Relaxed structures from a DFT study of interstitial Pt in CeO2 (Fm-3m)

They can include metastable forms and reference structures, such as a clean host or a free molecule. Learned potentials proposed many of the starting structures, and made any amorphous part.

A periodic cell (Ce39O78Pt, charge +6), relaxed in r2SCAN:
118
Lattice="-8.1565 5.4377 8.1565 -8.1565 -8.1565 5.4377 8.1565 5.4377 8.1565" pbc="T T T"
O -1.375 -1.344 1.375
Ce -2.681 -0.05 2.681
O -4.075 -4.079 4.078
O -1.359 -1.367 4.076
O -4.064 -1.349 4.068
O -1.375 1.346 4.056
O 1.354 1.367 4.07
O -4.219 1.496 4.222
Ce -2.703 -2.74 5.438
Ce -5.439 -0.25 5.447
Ce 0.027 -0.02 5.423
Pt -5.438 2.719 5.438
Ce -2.47 2.719 5.438
Ce 2.718 2.719 5.438
Ce -5.439 -5.399 5.461
O -6.658 1.503 6.662
O -4.218 1.503 6.663
O -6.658 3.942 6.653
O -4.219 3.943 6.653
O -6.805 -6.775 6.793
O -6.796 -4.06 6.802
O -4.082 -4.06 6.803
O -1.346 -1.374 6.812
O -6.818 -1.338 6.825
O -4.059 -1.338 6.824
O -1.374 1.337 6.81
O 1.353 1.352 6.791
O -1.376 4.092 6.821
O 1.354 4.071 6.804
O 4.082 4.072 6.805
Ce -8.13 -5.423 8.137
Ce 2.718 5.393 8.14
Ce -5.439 -2.735 8.201
Ce -8.197 -0.038 8.207
Ce -2.682 -0.038 8.206
Ce 0.026 2.705 8.176
Ce -5.439 2.727 8.407
O -9.531 -4.055 9.502
O -6.803 -4.07 9.523
O -4.075 -4.071 9.522
O -6.805 -1.355 9.538
O -4.074 -1.354 9.538
O -9.504 -1.344 9.501
O -1.375 -1.344 9.5
O -6.814 1.35 9.506
O -4.065 1.35 9.506
O 1.361 1.341 9.51
O -9.518 1.358 9.523
O -1.36 1.358 9.524
O -6.818 4.106 9.494
O -4.06 4.106 9.495
O -1.346 4.093 9.531
O 1.352 4.056 9.521
O 4.084 4.056 9.52
Ce -0.039 5.387 10.837
Ce -8.13 -2.699 10.89
Ce -2.748 -2.699 10.89
Ce -10.86 0.021 10.875
Ce -5.439 -0.024 10.915
Ce -0.018 0.021 10.876
Ce -8.175 2.719 10.896
Ce -2.703 2.719 10.896
Ce 2.717 2.679 10.852
Ce -5.439 5.482 10.891
O -12.221 -1.37 12.245
O -9.515 -1.351 12.236
O -1.362 -1.351 12.237
O -9.517 1.359 12.235
O -6.802 1.359 12.234
O -4.076 1.359 12.235
O -1.36 1.359 12.234
O 1.354 1.359 12.235
O -6.796 4.084 12.216
O -4.082 4.084 12.215
O -1.362 4.07 12.233
O 1.343 4.089 12.224
O -4.075 6.804 12.227
O -1.345 6.784 12.211
O -6.796 -1.365 12.254
O -4.082 -1.366 12.253
O 1.498 6.933 12.379
Ce -10.838 -2.668 13.633
Ce -0.04 -2.669 13.632
Ce -8.175 0 13.573
Ce -2.703 0 13.573
Ce -5.439 2.742 13.555
Ce -0.018 2.698 13.594
Ce -2.748 5.418 13.58
Ce -0.251 8.156 13.594
O -9.532 -1.375 14.938
O -1.346 -1.375 14.937
O -12.23 -1.338 14.949
O -9.518 1.362 14.945
O -1.36 1.362 14.946
O -6.804 4.073 14.932
O -4.073 4.074 14.932
O -4.075 6.79 14.946
O -6.818 -1.387 14.975
O -4.06 -1.387 14.976
O -6.814 1.369 14.964
O -4.064 1.369 14.963
O -1.375 4.063 14.968
O -1.347 6.774 14.967
O -1.346 9.529 14.976
Ce -5.439 -0.009 16.063
Ce -10.904 0.014 16.293
Ce -8.196 2.757 16.263
Ce -2.681 2.757 16.263
Ce -5.439 5.454 16.268
Ce -2.747 8.142 16.332
O -6.819 4.057 17.646
O -4.06 4.057 17.645
O -9.503 1.383 17.659
O -4.082 6.779 17.667
O -6.658 1.216 17.807
O -4.219 1.216 17.808
Ce -5.439 2.969 19.023
O -6.814 4.068 20.401

A periodic cell (Ce39O78Pt, charge +2), relaxed in r2SCAN:
118
Lattice="-8.1565 5.4377 8.1565 -8.1565 -8.1565 5.4377 8.1565 5.4377 8.1565" pbc="T T T"
Ce 0.003 0.001 0.003
O -1.354 -1.359 1.365
Ce -2.685 0.007 2.751
O -4.088 -4.088 4.102
O -4.078 -1.356 4.086
O -1.368 -1.336 4.075
O -4.069 1.37 4.076
O -1.359 1.361 4.078
O 1.363 1.356 4.065
Ce -2.741 -2.693 5.45
Ce -5.439 0.011 5.435
Ce 0.005 -0.011 5.439
Ce 2.719 2.635 5.358
Ce -2.719 2.725 5.441
Ce -5.438 -5.453 5.469
O -6.799 -6.797 6.8
O -6.79 -4.076 6.81
O -4.085 -4.076 6.811
O -6.791 -1.356 6.795
O -4.085 -1.356 6.795
O -1.365 -1.355 6.794
O -1.377 1.348 6.798
O 1.35 1.337 6.794
O -6.795 1.364 6.779
O -4.081 1.365 6.779
O 1.32 3.981 6.766
O 4.12 3.98 6.767
O -6.798 4.087 6.801
O -4.076 4.087 6.8
O -1.363 4.073 6.795
Ce -8.142 -0.016 8.139
Ce -2.733 -0.016 8.14
Ce -5.438 2.743 8.123
Ce -8.149 -5.434 8.159
Ce -5.437 -2.727 8.158
Ce -0.09 2.632 8.161
Ce 2.72 4.776 8.171
Ce -2.722 5.438 8.158
O -9.511 -4.07 9.521
O -6.802 -4.082 9.521
O -4.074 -4.081 9.521
O -9.511 -1.371 9.517
O -6.802 -1.358 9.502
O -4.073 -1.358 9.504
O -1.364 -1.372 9.516
O -9.496 1.339 9.513
O -1.38 1.34 9.513
O 1.35 1.325 9.529
O -6.794 1.377 9.478
O -4.081 1.377 9.477
O -6.795 4.083 9.509
O -4.08 4.084 9.509
O -1.364 4.079 9.521
O 1.317 3.969 9.563
O 4.122 3.968 9.563
Ce -5.437 0.091 10.745
Ce -8.189 -2.722 10.845
Ce -2.686 -2.723 10.845
Ce -10.887 -0.017 10.871
Ce 0.012 -0.016 10.87
Ce -8.147 2.742 10.878
Ce -2.729 2.742 10.878
Ce -5.438 5.422 10.855
Ce -0.035 5.445 10.907
Ce 2.718 2.629 10.97
O -12.236 -1.357 12.244
O -9.527 -1.355 12.226
O -1.349 -1.355 12.226
O -6.833 -1.229 12.194
O -4.044 -1.23 12.195
O -9.552 1.386 12.234
O -6.82 1.429 12.208
O -4.055 1.428 12.208
O -1.323 1.386 12.233
O -6.801 4.103 12.231
O -4.075 4.102 12.23
O -1.351 4.101 12.232
O 1.358 4.082 12.241
O -4.081 6.793 12.223
O -1.36 6.798 12.233
O 1.35 6.808 12.233
O 1.369 1.35 12.26
Pt -5.439 -0.861 13.582
Ce -8.282 0.091 13.59
Ce -2.594 0.091 13.59
Ce -5.438 2.735 13.592
Ce 0.022 2.745 13.605
Ce -2.725 5.426 13.595
Ce 0.001 8.161 13.597
O -12.235 -1.36 14.956
O -9.526 -1.349 14.961
O -1.351 -1.349 14.961
O -6.828 -1.245 14.972
O -4.051 -1.247 14.974
O -9.548 1.38 14.955
O -6.82 1.42 14.971
O -4.055 1.418 14.971
O -1.328 1.38 14.956
O -6.799 4.092 14.952
O -4.077 4.092 14.953
O -1.354 4.083 14.95
O -4.07 6.773 14.951
O -1.343 6.786 14.955
O -1.354 9.51 14.952
Ce -10.885 0.004 16.317
Ce -8.151 2.738 16.309
Ce -2.724 2.739 16.309
Ce -5.438 5.431 16.312
Ce -2.629 8.068 16.318
Ce -5.438 0.089 16.428
O -9.521 1.368 17.678
O -6.798 1.376 17.7
O -4.078 1.376 17.7
O -6.799 4.073 17.678
O -4.077 4.073 17.677
O -4.07 6.763 17.686
Ce -5.437 2.746 19.057
O -6.796 4.08 20.399

A periodic cell (Ce20O40Pt, charge +6), relaxed in r2SCAN with forces of up to 0.26 eV/Å left:
61
Lattice="-2.7188 5.4377 8.1565 8.1565 5.4377 2.7188 -8.1565 5.4377 -2.7188" pbc="T T T"
O -6.808 6.81 -1.353
O -3.984 4.092 -1.322
O -4.153 6.898 -1.328
Ce -5.434 5.44 0.017
Ce -2.785 2.641 0.08
Ce -2.726 8.186 0.095
Ce 0.047 10.829 0.056
Ce 0.04 5.503 0.441
O -1.411 4.056 1.287
O -4.143 4.06 1.37
O 4.093 4.091 1.411
O -6.747 6.766 1.361
O -4.067 6.785 1.362
O 4.102 6.8 1.442
O 1.42 6.865 1.429
O -4.006 9.514 1.389
O 1.439 9.525 1.378
O 1.414 4.102 1.49
O -1.362 6.861 1.462
O -1.281 9.528 1.492
Ce -2.604 10.945 2.647
Ce 0.008 2.697 2.726
Ce -2.788 5.39 2.687
Ce -5.492 8.066 2.674
Ce 2.792 5.43 2.823
Ce 0.078 8.172 2.753
O -4.059 9.383 3.822
O 6.802 6.785 4.041
O -1.238 12.338 4.007
O 1.387 4.04 4.128
O -1.383 4.142 4.054
O -4.092 6.636 4.097
O -1.271 6.782 4.051
O 1.408 6.798 4.096
O -9.472 9.43 4.089
O -6.811 9.544 4.111
O 1.301 9.521 4.102
O 4.114 6.827 4.222
O -3.834 11.969 4.432
O -1.567 9.724 4.458
O -4.182 9.395 5.263
Ce 0.066 5.38 5.399
Ce -2.598 7.702 5.434
Ce 2.652 8.215 5.423
Ce 0.145 10.95 5.431
Ce -5.825 11.044 5.437
Ce -2.646 13.76 5.404
Pt -2.814 10.759 5.771
O -1.53 12.057 6.659
O -1.281 6.688 6.834
O -4.061 6.782 6.828
O 1.345 6.906 6.775
O 4.015 9.395 6.806
O 1.22 9.561 6.841
O 1.321 12.272 6.838
O -1.902 9.445 6.993
O -4.121 11.713 6.964
Ce -0.068 8.222 8.233
Ce 2.679 10.827 8.222
Ce 0.063 13.624 8.219
O 4.098 9.418 9.577

A periodic cell (Ce39O78Pt, charge +6), relaxed in r2SCAN:
118
Lattice="-8.1565 5.4377 8.1565 -8.1565 -8.1565 5.4377 8.1565 5.4377 8.1565" pbc="T T T"
O -1.245 -1.249 1.232
Ce -2.635 0.171 2.62
Pt -2.827 -2.833 3.015
O -1.539 -1.54 3.892
O -4.068 1.189 4.056
O -1.327 1.302 4.066
O 1.375 1.367 4.104
O -4.153 -1.936 4.231
Ce -2.723 2.706 5.44
Ce -5.525 -5.523 5.537
Ce -5.456 0.027 5.477
Ce 0.029 0.048 5.456
Ce 2.735 2.69 5.459
Ce -2.685 -2.672 5.868
O -6.801 -6.796 6.809
O -6.82 -4.099 6.827
O -4.111 -4.098 6.775
O -6.804 -1.375 6.803
O -1.32 -1.302 6.837
O -6.764 1.312 6.765
O 1.339 1.308 6.788
O -4.084 1.392 6.781
O -1.363 1.37 6.784
O -6.787 4.055 6.784
O -4.069 4.114 6.796
O -1.365 4.051 6.798
O 1.368 4.056 6.784
O -4.099 -1.299 6.892
O 4.085 4.105 6.896
Ce -8.091 -0.064 8.089
Ce -5.409 2.732 8.131
Ce -0.068 2.719 8.118
Ce -8.142 -5.426 8.172
Ce -5.465 -2.728 8.206
Ce -2.733 0.063 8.221
Ce -2.729 5.403 8.216
O -9.512 -4.12 9.519
O -6.78 -4.093 9.531
O -4.079 -4.085 9.539
O -9.439 -1.418 9.459
O -6.779 -1.377 9.512
O -4.082 -1.351 9.54
O -1.357 -1.349 9.526
O -6.873 1.356 9.462
O -4.127 1.37 9.515
O -1.406 1.378 9.519
O 1.269 1.372 9.508
O -6.714 4.086 9.503
O -4.051 4.079 9.524
O -1.361 4.096 9.53
O 1.321 4.167 9.46
O 4.301 3.82 9.839
O -9.749 1.579 9.857
Ce -10.75 -0.443 10.846
Ce -7.975 2.804 10.782
Ce 2.278 2.847 10.847
Ce -8.097 -2.808 10.875
Ce -2.718 -2.691 10.852
Ce -5.451 -0.007 10.859
Ce -0.032 -0.017 10.873
Ce -2.739 2.737 10.89
Ce -5.41 5.444 10.908
Ce -0.087 5.508 10.9
O -6.786 -1.366 12.243
O -1.372 -1.35 12.22
O -4.104 -1.342 12.212
O -6.939 1.36 12.216
O -4.131 1.356 12.222
O -1.354 1.363 12.231
O -6.855 4.104 12.229
O -1.407 4.087 12.248
O 1.364 6.813 12.232
O -9.44 -1.435 12.261
O -12.223 -1.286 12.282
O 1.414 1.369 12.272
O -4.119 4.067 12.255
O 1.272 4.151 12.255
O -4.07 6.785 12.263
O -1.373 6.801 12.291
O -10.097 1.286 12.398
Ce -5.484 -2.648 13.518
Ce -2.732 0.011 13.544
Ce -5.457 2.678 13.584
Ce -0.053 2.705 13.63
Ce -2.743 5.403 13.624
Ce 0.023 8.157 13.583
Ce -8.143 -0.014 13.655
O -4.092 -1.443 14.906
O -6.837 -1.329 14.935
O -1.358 -1.285 14.934
O -4.09 1.301 14.934
O -1.378 1.369 14.944
O -6.819 4.038 14.925
O -1.367 4.064 14.948
O -4.063 6.787 14.95
O -1.348 9.518 14.881
O -12.263 -1.369 14.993
O -9.546 -1.336 14.985
O -6.793 1.333 14.951
O -9.472 1.352 15.047
O -4.116 4.021 14.954
O -1.313 6.79 15.068
Ce -5.535 5.308 16.222
Ce -2.636 8.226 16.164
Ce -5.45 -0.033 16.309
Ce -2.739 2.622 16.263
Ce -10.891 -0.028 16.383
Ce -8.126 2.692 16.378
O -4.111 6.677 17.365
O -4.083 1.243 17.662
O -9.51 1.357 17.681
O -6.785 1.353 17.675
O -4.06 3.932 17.679
O -6.792 4.067 17.671
O -4.194 6.677 18.805
Ce -5.446 2.674 19.038
O -6.792 4.076 20.399
Ce -8.139 2.737 21.703

A periodic cell (Ce20O40Pt, charge +6), relaxed in HSE06:
61
Lattice="-2.7188 5.4377 8.1565 8.1565 5.4377 2.7188 -8.1565 5.4377 -2.7188" pbc="T T T"
O -6.77 6.782 -1.348
Ce -5.397 5.407 -0.054
Ce -2.722 2.718 -0.019
Ce -0.046 5.406 0.015
Ce -2.722 8.156 -0.02
O -4.07 4.083 1.311
O -1.392 6.791 1.328
O 1.326 6.783 1.309
O -4.092 9.538 1.35
O -1.392 9.52 1.328
O 1.326 9.529 1.309
O -1.353 4.1 1.351
O 1.386 4.09 1.371
O -4.092 6.774 1.351
O -6.95 6.951 1.504
Ce 0.022 2.718 2.478
Ce -2.757 5.467 2.657
Ce 2.759 5.467 2.665
Ce 8.11 5.467 2.735
Pt -8.16 8.155 2.699
Ce -5.22 8.155 2.725
Ce -0.052 8.156 2.663
Ce -2.757 10.844 2.656
O -9.369 9.36 3.895
O -6.965 9.359 3.91
O -1.393 6.79 4.045
O 1.371 6.789 4.027
O 4.087 6.792 4.03
O -1.394 9.523 4.044
O 1.37 9.522 4.028
O -4.051 12.221 4.029
O -4.112 6.783 4.089
O 6.804 6.773 4.07
O -4.112 9.528 4.089
O -1.198 3.922 4.209
O 1.207 3.921 4.224
O -1.199 12.39 4.208
Ce -0.004 5.694 5.418
Ce 2.751 8.155 5.369
Ce -0.003 10.618 5.418
Ce -2.944 13.594 5.393
Ce -2.757 8.156 5.468
Ce -5.406 10.905 5.462
O -1.213 12.391 6.613
O 1.192 12.389 6.628
O 4.106 9.528 6.747
O -4.093 6.791 6.807
O -1.376 6.79 6.808
O 1.387 6.789 6.792
O -6.811 9.538 6.767
O -4.093 9.52 6.806
O -1.377 9.523 6.809
O 1.387 9.522 6.792
O -6.771 12.229 6.789
O -4.07 12.211 6.768
Ce 0.046 8.156 8.173
Ce 2.75 10.845 8.18
Ce -0.028 13.593 8.359
O 1.385 9.52 9.508
O 4.086 9.538 9.486
O 1.347 12.212 9.486

A periodic cell (Ce20O40Pt, charge +5, net moment 1 μB), relaxed in HSE06 with forces of up to 0.14 eV/Å left:
61
Lattice="-2.7188 5.4377 8.1565 8.1565 5.4377 2.7188 -8.1565 5.4377 -2.7188" pbc="T T T"
O -6.806 6.801 -1.489
Ce -2.711 2.724 -0.004
Ce -5.412 5.431 -0.021
Ce -0.03 5.407 0.02
Ce -2.724 8.138 -0.025
O -6.64 6.625 1.196
O -4.05 4.066 1.333
O -1.333 6.754 1.317
O 1.349 6.781 1.327
O -4.115 9.518 1.335
O -1.404 9.493 1.31
O -1.325 4.057 1.384
O 1.393 4.085 1.379
O -3.966 6.781 1.38
O 1.324 9.52 1.386
O -6.955 9.21 1.509
Ce 0.087 2.64 2.51
Ce -2.782 10.81 2.646
Ce -2.723 5.439 2.671
Ce 2.764 5.464 2.652
Ce 8.093 5.476 2.734
Ce -5.251 8.075 2.666
Ce -0.052 8.134 2.664
Pt -8.212 8.217 2.756
O 1.368 6.694 4.032
O -1.407 6.815 4.023
O 4.086 6.781 4.023
O -7.088 9.423 3.954
O -1.418 9.554 4.025
O -4.019 12.205 4.033
O 6.794 6.742 4.107
O -4.134 6.764 4.098
O 1.336 9.364 4.083
O -4.163 9.502 4.067
O -9.589 9.618 4.122
O -1.07 12.409 4.234
O -1.246 3.984 4.335
Ce -0.028 5.718 5.442
Ce 2.759 8.141 5.371
Ce 0.058 10.655 5.352
Ce -2.961 13.614 5.418
Ce -2.766 8.188 5.451
Ce -5.425 10.897 5.461
O 1.173 12.403 6.503
O -1.357 6.913 6.734
O 4.103 9.513 6.749
O -1.274 12.552 6.678
O -4.087 6.795 6.824
O 1.407 6.818 6.793
O -6.767 9.527 6.759
O -4.077 9.521 6.81
O -1.357 9.617 6.79
O 1.403 9.559 6.792
O -4.091 12.205 6.763
O -6.781 12.252 6.784
Ce 0.042 8.194 8.15
Ce 2.737 10.852 8.177
Ce -0.047 13.639 8.383
O 1.364 9.539 9.501
O 4.018 9.528 9.473
O 1.351 12.231 9.463

A periodic cell (Ce20O40Pt, charge +4), relaxed in HSE06 with forces of up to 0.14 eV/Å left:
61
Lattice="-2.7188 5.4377 8.1565 8.1565 5.4377 2.7188 -8.1565 5.4377 -2.7188" pbc="T T T"
O -6.782 6.816 -1.492
Ce -2.723 2.72 -0.021
Ce -5.395 5.42 -0.03
Ce -0.025 5.412 0.023
Ce -2.721 8.154 -0.02
O -6.611 6.562 1.179
O -4.049 4.051 1.327
O 4.048 4.126 1.349
O -1.335 6.748 1.331
O 1.337 6.785 1.316
O -4.101 9.523 1.334
O -1.408 9.476 1.333
O -1.33 4.057 1.38
O 1.376 4.085 1.367
O -3.952 6.783 1.379
O -6.91 9.163 1.459
O 1.338 9.498 1.455
Ce 0.081 2.621 2.493
Ce -2.718 5.428 2.67
Ce 2.738 5.463 2.659
Ce 8.108 5.451 2.711
Ce -5.235 8.077 2.652
Ce -0.047 8.105 2.683
Pt -8.162 8.157 2.699
Ce -2.764 10.827 2.652
O -7.115 9.395 3.922
O 1.347 6.655 4.046
O -1.422 6.776 4.032
O 4.067 6.776 4.027
O -1.415 9.525 4.03
O -4.129 6.781 4.085
O 6.755 6.764 4.11
O 1.337 9.319 4.119
O -4.162 9.52 4.065
O -4 12.229 4.053
O -9.708 9.75 4.22
O -1.049 12.353 4.197
O -1.221 3.952 4.348
Ce 0.068 10.636 5.345
Ce 2.762 8.114 5.393
Ce -2.767 8.195 5.444
Ce -0.078 5.674 5.488
Ce -5.398 10.923 5.466
Ce -2.927 13.673 5.464
O 1.213 12.36 6.488
O -1.342 6.992 6.719
O -6.762 9.548 6.725
O -1.252 12.585 6.66
O -4.112 6.822 6.793
O 1.407 6.784 6.806
O -4.07 9.536 6.809
O 1.416 9.537 6.803
O 4.122 9.532 6.751
O -1.352 9.656 6.792
O -4.06 12.225 6.783
O -6.756 12.273 6.785
Ce 0.042 8.206 8.152
Ce 2.714 10.885 8.168
Ce -0.092 13.689 8.349
O 3.946 9.529 9.458
O 1.324 12.254 9.456

A periodic cell (Ce20O40Pt, charge +3, net moment 1 μB), relaxed in HSE06 with forces of up to 0.11 eV/Å left:
61
Lattice="-2.7188 5.4377 8.1565 8.1565 5.4377 2.7188 -8.1565 5.4377 -2.7188" pbc="T T T"
O -6.8 6.813 -1.457
Ce -2.723 2.718 -0.021
Ce -5.403 5.418 -0.014
Ce -0.02 5.43 0.007
Ce -2.723 8.156 -0.016
O -6.606 6.568 1.249
O -4.052 4.039 1.332
O -1.324 4.053 1.323
O 4.041 4.114 1.346
O -1.327 6.758 1.334
O 1.342 6.789 1.314
O -4.118 9.501 1.342
O -1.399 9.486 1.33
O 1.369 4.085 1.366
O -3.966 6.78 1.372
O 4.036 6.82 1.357
O -6.948 9.208 1.447
O 1.356 9.498 1.418
Ce 0.047 2.661 2.5
Ce -2.693 5.418 2.701
Ce 2.732 5.444 2.672
Ce -5.256 8.04 2.685
Ce -0.034 8.132 2.682
Pt -8.16 8.156 2.699
Ce -2.765 10.826 2.66
O -7.075 9.345 3.941
O 1.35 6.661 4.044
O -1.373 6.863 4.049
O -1.4 9.58 4.039
O -1.396 4.135 4.142
O -4.046 6.788 4.077
O 4.065 6.757 4.052
O 6.753 6.771 4.1
O 1.342 9.347 4.106
O -4.16 9.513 4.062
O -4.004 12.237 4.056
O -9.713 9.744 4.15
O -1.088 12.404 4.175
Ce 2.743 8.101 5.394
Ce -2.752 8.211 5.441
Ce 0.087 10.673 5.383
Ce -2.902 13.709 5.432
Ce -0.093 5.638 5.454
Ce -5.398 10.919 5.459
O -1.349 6.965 6.73
O -6.761 9.542 6.737
O 1.39 12.177 6.693
O -1.214 12.541 6.671
O 1.394 6.731 6.799
O -4.109 6.833 6.787
O 1.367 9.448 6.79
O 4.04 9.523 6.761
O -4.071 9.554 6.787
O -1.356 9.65 6.792
O -6.762 12.264 6.788
O -4.047 12.25 6.775
Ce 2.686 10.898 8.135
Ce 0.025 8.18 8.156
Ce -0.051 13.65 8.337
O 3.959 9.53 9.463
Ce 5.397 10.894 10.852

A periodic cell (Ce20O40Pt, charge +2), relaxed in HSE06 with forces of up to 0.12 eV/Å left:
61
Lattice="-2.7188 5.4377 8.1565 8.1565 5.4377 2.7188 -8.1565 5.4377 -2.7188" pbc="T T T"
O -6.8 6.811 -1.474
O -4.101 6.798 -1.348
Ce -2.717 2.715 -0.003
Ce -5.417 5.442 -0.021
Ce -0.017 5.439 0.015
Ce -2.721 8.155 -0.002
Ce -0.018 10.873 0.01
O 1.357 4.063 1.245
O -6.588 6.751 1.154
O -4.07 4.073 1.333
O -1.337 6.796 1.341
O -1.336 9.515 1.34
O -1.371 4.074 1.432
O 4.057 4.08 1.372
O -3.971 6.795 1.388
O -3.968 9.516 1.388
O 1.362 6.811 1.47
O 1.362 9.499 1.466
Ce 0.131 2.718 2.549
Ce -5.286 8.156 2.619
Ce -2.724 5.45 2.686
Ce 2.736 5.433 2.703
Pt -8.157 8.153 2.717
Ce -0.031 8.154 2.719
Ce -2.724 10.863 2.688
O -7.033 9.417 3.85
O 1.569 4.112 3.872
O -1.425 6.779 4.04
O -1.424 9.531 4.039
O -4.168 6.791 4.083
O 1.334 6.837 4.146
O 4.085 6.801 4.054
O 6.789 6.797 4.149
O -4.169 9.522 4.086
O 1.336 9.471 4.142
O -3.99 12.229 4.067
O -1.122 3.98 4.299
O -9.723 9.561 4.275
O -1.123 12.332 4.3
Ce -0.002 5.643 5.437
Ce -2.769 8.157 5.447
Ce 2.768 8.155 5.423
Ce 0.003 10.671 5.431
Ce -5.434 10.887 5.466
Ce -2.866 13.592 5.531
O 1.124 12.332 6.57
O -1.334 6.844 6.724
O -6.789 9.51 6.721
O -1.334 9.477 6.724
O -4.086 6.8 6.815
O 1.424 6.78 6.832
O -4.086 9.511 6.817
O 1.425 9.533 6.83
O 4.171 9.52 6.786
O -4.186 12.234 6.764
O -1.572 12.197 7
Ce 0.029 8.157 8.153
Ce 2.725 10.865 8.182
Ce -0.13 13.591 8.317
O 1.367 12.236 9.439
O 3.97 9.513 9.481

A periodic cell (Ce20O40Pt, charge +6), relaxed in DD-RSH-CAM:
61
Lattice="-2.7188 5.4377 8.1565 8.1565 5.4377 2.7188 -8.1565 5.4377 -2.7188" pbc="T T T"
O -6.772 6.785 -1.344
Ce -5.391 5.394 -0.067
Ce -2.722 2.718 -0.019
Ce -0.054 5.393 0.028
Ce -2.722 8.156 -0.02
O -4.069 4.081 1.309
O -1.393 6.793 1.327
O 1.328 6.785 1.306
O -1.393 9.518 1.328
O 1.328 9.527 1.306
O -1.349 4.1 1.351
O 1.385 4.088 1.375
O -4.092 6.774 1.355
O -4.092 9.538 1.354
O -6.953 6.954 1.506
Ce 0.028 2.718 2.484
Ce -2.77 5.48 2.649
Ce -2.769 10.832 2.649
Ce 2.766 5.48 2.653
Ce 8.103 5.48 2.747
Pt -8.16 8.155 2.699
Ce -5.225 8.156 2.73
Ce -0.057 8.156 2.664
O -9.366 9.357 3.893
O -6.966 9.356 3.907
O -1.391 6.788 4.045
O 1.37 6.787 4.029
O 4.088 6.794 4.029
O -1.392 9.524 4.045
O 1.369 9.524 4.03
O -4.047 12.223 4.031
O -4.115 6.785 4.087
O 6.808 6.773 4.07
O -4.116 9.526 4.087
O -1.196 3.919 4.212
O 1.203 3.918 4.225
O -1.197 12.393 4.211
Ce -0.004 5.694 5.418
Ce 2.751 8.155 5.365
Ce -0.003 10.618 5.418
Ce -2.938 13.594 5.387
Ce -2.757 8.156 5.472
Ce -5.394 10.918 5.469
O -1.21 12.394 6.612
O 1.19 12.392 6.625
O 4.109 9.526 6.749
O -4.094 6.793 6.808
O -1.376 6.788 6.806
O 1.385 6.787 6.792
O -6.814 9.538 6.767
O -4.094 9.517 6.808
O -1.376 9.525 6.807
O 1.385 9.524 6.791
O -6.77 12.231 6.79
O -4.07 12.211 6.764
Ce 0.05 8.156 8.173
Ce 2.763 10.832 8.187
Ce -0.034 13.593 8.354
O 1.386 9.518 9.509
O 4.086 9.538 9.482
O 1.343 12.212 9.486

A periodic cell (Ce20O40Pt, charge +5, net moment 1 μB), relaxed in DD-RSH-CAM with forces of up to 0.14 eV/Å left:
61
Lattice="-2.7188 5.4377 8.1565 8.1565 5.4377 2.7188 -8.1565 5.4377 -2.7188" pbc="T T T"
O -6.824 6.806 -1.502
Ce -2.713 2.727 -0.009
Ce -5.406 5.423 -0.032
Ce -0.037 5.391 0.039
Ce -2.726 8.135 -0.03
O -6.627 6.609 1.178
O -4.061 4.073 1.314
O -1.334 6.759 1.308
O 1.347 6.783 1.327
O -4.111 9.522 1.337
O -1.391 9.495 1.299
O -1.326 4.054 1.392
O 1.396 4.088 1.378
O -3.961 6.788 1.395
O 1.346 9.512 1.407
O -6.944 9.196 1.501
Ce 0.105 2.636 2.516
Ce 2.77 5.476 2.64
Ce -2.801 10.797 2.641
Ce -2.725 5.45 2.669
Ce -5.256 8.068 2.668
Ce -0.056 8.125 2.664
Pt -8.202 8.212 2.748
Ce 8.061 5.495 2.764
O 1.367 6.686 4.033
O -1.412 6.813 4.013
O 4.082 6.792 4.018
O -7.123 9.433 3.956
O -1.433 9.551 4.019
O -3.999 12.2 4.035
O 6.786 6.74 4.117
O -4.134 6.76 4.108
O 1.329 9.348 4.095
O -4.18 9.499 4.062
O -9.616 9.668 4.156
O -1.056 12.405 4.232
O -1.248 3.993 4.374
Ce 0.065 10.647 5.341
Ce -0.026 5.732 5.442
Ce 2.762 8.133 5.371
Ce -2.962 13.61 5.401
Ce -2.763 8.192 5.456
Ce -5.417 10.9 5.467
O 1.176 12.395 6.49
O -1.344 6.943 6.719
O -6.738 9.507 6.739
O 4.106 9.508 6.729
O -1.284 12.602 6.686
O -4.083 6.789 6.842
O 1.418 6.82 6.8
O -4.062 9.517 6.817
O -1.346 9.635 6.789
O 1.411 9.561 6.797
O -6.795 12.239 6.796
O -4.1 12.202 6.759
Ce 0.048 8.2 8.147
Ce 2.745 10.832 8.177
Ce -0.046 13.638 8.38
O 1.362 9.526 9.509
O 4.008 9.517 9.457
O 1.344 12.222 9.454

A periodic cell (Ce20O40Pt, charge +4), relaxed in DD-RSH-CAM:
61
Lattice="-2.7188 5.4377 8.1565 8.1565 5.4377 2.7188 -8.1565 5.4377 -2.7188" pbc="T T T"
O -6.805 6.817 -1.505
O -4.055 6.829 -1.351
Ce -2.723 2.717 -0.019
Ce -5.393 5.42 -0.032
Ce -0.033 5.395 0.036
Ce -2.722 8.155 -0.019
O -6.61 6.554 1.168
O -4.06 4.063 1.307
O -1.338 6.758 1.322
O 1.332 6.786 1.315
O -4.095 9.53 1.341
O -1.389 9.484 1.313
O -1.327 4.064 1.385
O 1.38 4.088 1.364
O 4.05 4.117 1.358
O -3.952 6.794 1.398
O -6.906 9.146 1.456
O 1.361 9.495 1.466
Ce 0.09 2.617 2.495
Ce 2.744 5.482 2.644
Ce -2.773 10.82 2.643
Ce -2.726 5.442 2.667
Ce 8.106 5.452 2.711
Ce -5.242 8.077 2.666
Ce -0.055 8.102 2.682
Pt -8.159 8.155 2.699
O -7.128 9.398 3.918
O 1.335 6.648 4.047
O -1.428 6.774 4.025
O 4.055 6.785 4.022
O -1.426 9.523 4.024
O -4.133 6.781 4.102
O 6.735 6.779 4.133
O 1.322 9.306 4.131
O -4.181 9.519 4.067
O -3.983 12.23 4.052
O -9.708 9.757 4.23
O -1.035 12.351 4.2
O -1.216 3.955 4.364
Ce 0.073 10.63 5.34
Ce 2.763 8.114 5.388
Ce -2.77 8.197 5.448
Ce -0.08 5.682 5.498
Ce -5.39 10.929 5.476
Ce -2.92 13.672 5.452
O 1.211 12.357 6.473
O -1.329 7.007 6.706
O -6.74 9.532 6.704
O 4.127 9.53 6.735
O -1.257 12.604 6.662
O -4.103 6.81 6.811
O 1.421 6.788 6.813
O -4.061 9.525 6.815
O 1.422 9.537 6.811
O -1.343 9.664 6.791
O -4.069 12.22 6.776
Ce 0.049 8.209 8.154
Ce 2.72 10.868 8.169
Ce -0.096 13.695 8.343
O 3.945 9.516 9.438
O 1.322 12.247 9.451
